Within SOGGA, Ga2Se2Te (space group I41md, no. 109) ((001) biaxial strain, ε = -1.5%) is found to have a V/N of 26.9 Å3/atom. In the lab, unstrained Ga2Se2Te (I41md) shows a volume of 28.26 Å³/atom (diffraction).
Within SG4, Pb4SnSe5 (space group R-3m, no. 166) (under 1.5 GPa pressure) is found to have a V/N of 27.0 Å3/atom.
Within MACE-MPA-0 (machine-learned potential), BaSrSb2O6 (space group Cm, no. 8) is found to have a V/N of 15.4 Å3/atom.
Within mBEEF, CdAs2 (space group I4122, no. 98) ((110) biaxial strain, ε = -1%) is found to have a V/N of 25.3 Å3/atom.